DFT results

According to vdW-DF-cx, TiCu2 [Cmcm, #63] has a cell volume per atom of 13.0 A^3/atom. At the r²SCAN+rVV10 level, ZrNiCuZn [F-43m, #216] shows a cell volume per atom of 14.1 A^3/atom. At the BLYP+D3 level, HgO [P3221] shows a cell volume per atom of 16.6 A^3/atom. When HgO (Imm2) is measured, the volume is 16.13 Å³/atom (diffraction). According to r2SCAN meta-GGA, ScHfPtZn [P4mm] has a cell volume per atom of 18.0 A^3/atom. According to GGA-PBEsol, orthorhombic-II HfO2 (-2.4% equibiaxial strain in (001)) has a cell volume per atom of 9.5 A^3/atom. In experiments on unstrained HfO2 (P21/c), the volume is 11.53 Å³/atom (diffraction). At the HSE03+SOC level, Cs2Ag2ZnHgSe4 [C222] shows a cell volume per atom of 28.8 A^3/atom. At the PET-OMAD-S (machine-learned potential) level, LiAgSc2Te4 [I-4] shows a cell volume per atom of 32.6 A^3/atom. According to r²SCAN-L, β-TaNO has a cell volume per atom of 10.8 A^3/atom. As measured, TaNO (P21/c) has a volume of 10.76 Å³/atom (diffraction). According to r²SCAN+D3(BJ)-ATM, Na3InI5Cl [P1] has a cell volume per atom of 35.0 A^3/atom. At the r2SCAN meta-GGA level, Hf2Mo [Cmcm] (-1% uniaxial strain along [010]) shows a cell volume per atom of 19.7 A^3/atom. According to GGA-PBEsol, Al4N3As [Cm, #8] has a cell volume per atom of 13.0 A^3/atom. At the r2SCAN meta-GGA level, Si3C [Imm2, #44] shows a cell volume per atom of 15.0 A^3/atom. According to r2SCAN meta-GGA, Cu2Ni2AgAuIn4 [Cm, #8] has a cell volume per atom of 17.4 A^3/atom. According to GGA-PBEsol, SrZn5 [P6/mmm, #191] has a cell volume per atom of 17.8 A^3/atom. When SrZn5 (Pnma) is measured, the volume is 19.59 Å³/atom (diffraction). At the HSE06 hybrid DFT level, BeAg2SnTe4 [I-4] shows a cell volume per atom of 30.3 A^3/atom. At the SOGGA level, VRuPtAu [Pmmm] shows a cell volume per atom of 14.3 A^3/atom. According to PET-OMat-S (machine-learned potential), L12 NbRu3 [Pm-3m] (-1.6% biaxial strain in the (111) plane) has a cell volume per atom of 14.5 A^3/atom. According to GFN1-xTB (tight binding), ordered InP0.75Sb0.25 [Amm2, #38] (+1.5% equibiaxial strain in (100)) has a cell volume per atom of 28.7 A^3/atom. According to HSE06 hybrid DFT, ordered Mg0.75Zn0.25S0.75Te0.25 [R3m, #160] has a cell volume per atom of 24.4 A^3/atom. According to HSE06 hybrid DFT, PdAg5 [Cmmm, #65] (+2.4% equibiaxial strain in (100)) has a cell volume per atom of 17.4 A^3/atom. At the PET-OMat-S (machine-learned potential) level, CSi7 [Pm, #6] shows a cell volume per atom of 17.5 A^3/atom. According to optB88-vdW, CaMgLa2 [Fm-3m] has a cell volume per atom of 33.8 A^3/atom. According to r2SCAN meta-GGA, Ir3Cu [R-3m, #166] has a cell volume per atom of 13.7 A^3/atom. At the r2SCAN meta-GGA level, ordered Al0.25Ga0.75Sb0.25As0.75 [Pm, #6] shows a cell volume per atom of 24.2 A^3/atom.